DFT results

1. triclinic Bi<sub>8</sub>Al<sub>2</sub>CrSi<sub>9</sub>O<sub>36</sub> (P1, #1): HSE06 calculated band gap 1.5 eV
2. Hf5NiSb3 (P63/mcm): r2SCAN density 12.17 g/cm³, energy above competing phases 11 meV/atom, cohesive energy 5.48 eV/atom, states at Fermi level 0.60 per eV per atom
3. orthorhombic Ca<sub>3</sub>Mo<sub>2</sub>O<sub>7</sub> (Cmc2<sub>1</sub>, #36), (100)-oriented surface: r2SCAN (remark: on (100), next to Ca and O) energy of H2's fragments side by side in r2SCAN -0.02 eV
4. shandite-type Co<sub>3</sub>Sn<sub>2</sub>S<sub>2</sub>: r2SCAN (remark: the magnetic order is undecided) largest atomic moment 0.44 μB, magnetisation 0.11 T, size of the spin polarisation at Fermi level 100 %, lead of parallel spins over the best other order 4 meV per magnetic atom; vs expt.: ordered moment 0.3 μB (rhombohedral shandite, for Co, earlier transport measurements as cited), saturation moment per atom 0.1314 μB (single crystal, magnetisation)
5. orthorhombic NiAg<sub>6</sub>Au<sub>17</sub> (Immm, #71): r2SCAN formation energy 0.0 eV/atom
6. tetragonal Na<sub>5</sub>Ca<sub>4</sub>V<sub>4</sub>O<sub>17</sub> (I-4, #82): r2SCAN+U volume 13 Å³/atom
7. hexagonal MgAuGa (P-62m, #189), (11-21)-oriented surface: r2SCAN surface energy 0.8 J/m2
8. rhombohedral NaDyS<sub>2</sub> (R-3m, #166): r2SCAN+rVV10 formation energy -2.2 eV/atom